Within MACE-MPA-0 (machine-learned potential), orthorhombic BaSrZrTiO₆ (Pmmm, #47) is found to have an E_form of -3.29 eV/atom.
Within r2SCAN, HgZn3S4 (Pm) (+3% biaxial strain in the (010) plane) is found to have a maximum first-shell bond length around zinc of 2.418 Å and an out-of-plane strain normal to (010) of -2.415 %.
tetragonal Ca₃Co₃Sb₄ (I4̄2d, #122) was studied in PBE, where its E_form equals -0.38 eV/atom.
tetragonal Ba₂HfZrO₆ (P4/mmm, #123) ([001] axis strained uniaxially by +0.75%) was studied in HSE06@PBE, where its computed E_g (direct) equals 5.386 eV.
Within PBE, monoclinic SnGe₂Si₃N₈ (C2, #5) ((001) plane strained biaxially by -1.6%) is found to have a cell volume per atom of 11.1 Å^3/atom.
Within GFN1-xTB (tight binding), trigonal ordered Sn₀.₂₅Si₀.₂₅Ge₀.₅ (P3m1, #156) ((0001) plane strained biaxially by +1%) is found to have a cell volume per atom of 25.9 Å^3/atom.
Within PET-OMAD-S (machine-learned potential), monoclinic In₂GaAlSb₄ (Pm, #6) ((100) plane strained biaxially by +0.8%) is found to have an energy relative to the unstrained structure of 0.735 meV atom⁻¹ and a mean biaxial stress (tension positive) of 0.469 GPa.
Within GFN1-xTB (tight binding), monoclinic PdNi₇Si₈ (Pm, #6) (remark: doubtful: it relaxed to a cell whose proportions differ from the given one's by over 8%) is found to have a cell volume per atom of 14.2 Å^3/atom.
Within PET-MAD-S 1.6 (machine-learned potential), cubic Pd₂AuAg (Fm3̄m, #225) is found to have a lowest optical phonon frequency at Γ (imaginary shown as negative) of 115.5 1/cm.
Within PBE, L10 TiGa (P4/mmm) (+2.4% biaxial strain in the (001) plane, other dimensions held) is found to have a N(E) within ~0.2 eV of E_F of 0.797 states/eV per atom, a mean magnitude of the group velocity on the Fermi surface of 3.939 10⁵ m/s, an energy relative to the unstrained structure of 11.97 meV atom⁻¹ and a mean biaxial stress (tension positive) of 5.540 GPa.
Within MACE-MPA-0 (machine-learned potential), Sn2SrCaZr4O12 (I4/mmm) is found to have an E_form of -2.90 eV/atom.
Within SCAN, monoclinic MoNb₂N₃ (C2/m, #12) is found to have a N(E) within ~0.4 eV of E_F of 0.371 states/eV per atom.
Within PBE+U, Rb2Ni2Ge2O7 (P-31m) is found to have an E_form of -1.79 eV/atom.
Within PBEsol, MgZn3S2Se2 (P3m1) (remark: without LO-TO splitting) is found to have a maximum zone-center phonon frequency (no LO-TO splitting) of 362 1/cm.
Within MACE-MPA-0 (machine-learned potential), monoclinic TaNb₂VC₂ (Cm, #8) is found to have a lowest optical phonon frequency at Γ (imaginary shown as negative) of 119.7 1/cm.
orthorhombic SiO₂ (silicon(IV) oxide) (Pna2₁, #33) was studied in MACE-MPA-0 (machine-learned potential), where its cell volume per atom equals 15.7 Å^3/atom. Experimentally, SiO2 (P3221) has a volume of 12.57 Å³/atom (diffraction).